Simulation summary

monoclinic cobalt diarsenide was studied in PET-OMat-S (machine-learned potential), where its volume equals 15.7 Å³/atom. Experiment gives CoAs2 (P21/c) a volume of 15.42 Å³/atom (diffraction).

Within PET-OMat-S (machine-learned potential), YCu4Ag in #216 is found to have a volume of 15.2 Å³/atom.

Within HSE06, Pt3Cu in P4/mmm is found to have a volume of 14.4 Å³/atom.

Within r2SCAN, CaHfBi2 in #12 is found to have a volume of 29.8 Å³/atom.

SnSiGe2 in #115 was studied in GFN1-xTB (tight binding), where its volume equals 25.2 Å³/atom.

silver indium ditelluride (AgInTe2) in #115 was studied in revTPSS, where its volume equals 33.8 Å³/atom. Experiment gives AgInTe2 (I-42d) a volume of 33.02 Å³/atom (diffraction).

Within HSE06, Ta3CrMo2Co3Pt3 in #2 (remark: doubtful: it relaxed to a cell whose proportions differ from the given one's by over 8%) is found to have a volume of 14.9 Å³/atom.

Within LDA, ScAgZnAl in F-43m (+2% biaxial strain in the (001) plane) is found to have a volume of 16.2 Å³/atom.

V3S3SeTe2 in #8 was studied in r²SCAN+D3(BJ), where its volume equals 20.8 Å³/atom.

Within r2SCAN, silver aluminium diselenide (AgAlSe2) in #156 (uniaxial strain ε = +1.5% along [1-100]) is found to have a volume of 21.5 Å³/atom. In the lab, unstrained AgAlSe2 (I-42d) shows a volume of 23.83 Å³/atom (diffraction).

Within PET-MAD-S 1.6 (machine-learned potential), Cs2K2GaI5 in #5 is found to have a volume of 49.2 Å³/atom.

FeCoS2 in #115 was studied in r²SCAN+D3(BJ), where its volume equals 15.5 Å³/atom.

thorium nitride chloride (ThNCl) in #129 was studied in r2SCAN, where its volume equals 19.5 Å³/atom.

Nb5Mo3C4 in Cm was studied in r2SCAN, where its volume equals 13.5 Å³/atom.

Ca2PdZn3 in #166 was studied in PBEsol, where its volume equals 18.7 Å³/atom.

Within PBEsol, BeMg3S2Te2 in #160 is found to have a volume of 24.9 Å³/atom.

Within r2SCAN, NbRhPb in #216 is found to have a volume of 20.4 Å³/atom.

Within rVV10, Mg3BeC8 in #71 is found to have a volume of 12.1 Å³/atom.

TlMgZnBO3Br2 in #146 was studied in HSE06, where its volume equals 23.6 Å³/atom.

Hg2Zn3S5 in #160 was studied in r2SCAN, where its volume equals 22.0 Å³/atom.

CoIr3Sb4Te4 in #146 ((0001) plane strained biaxially by -1.2%) was studied in SCAN+rVV10, where its volume equals 20.8 Å³/atom.

BaMg4Ge2Si in #123 was studied in HSE12, where its volume equals 23.2 Å³/atom.

Within SOGGA, KRb3Tl2I6 in #5 is found to have a volume of 44.5 Å³/atom.

IrIn2 in C2/m (+1.5% biaxial strain in the (001) plane) was studied in MACE-MPA-0 (machine-learned potential), where its volume equals 21.1 Å³/atom.

Within HSE06, Ta8AlGaGe2 in P422 (+1.2% biaxial strain in the (001) plane) is found to have a volume of 17.0 Å³/atom.

Within LDA, TaCoGe in #216 is found to have a volume of 14.6 Å³/atom.

Within PBEsol, Cd2ZnSSe2 in #156 is found to have a volume of 25.0 Å³/atom.

Within PET-OMat-S (machine-learned potential), Ga5AlAs6 in #21 is found to have a volume of 23.8 Å³/atom.

Within LDA, 211 MAX phase Ta2AlC is found to have a volume of 13.8 Å³/atom.

Mn4BC in #97 was studied in HSE06, where its volume equals 8.2 Å³/atom.

InGa4P5 in R3m (-1% uniaxial strain along [0001]) was studied in MACE-MPA-0 (machine-learned potential), where its volume equals 21.9 Å³/atom.

Within mBEEF, AlIn3Si2S2 in #5 is found to have a volume of 25.9 Å³/atom.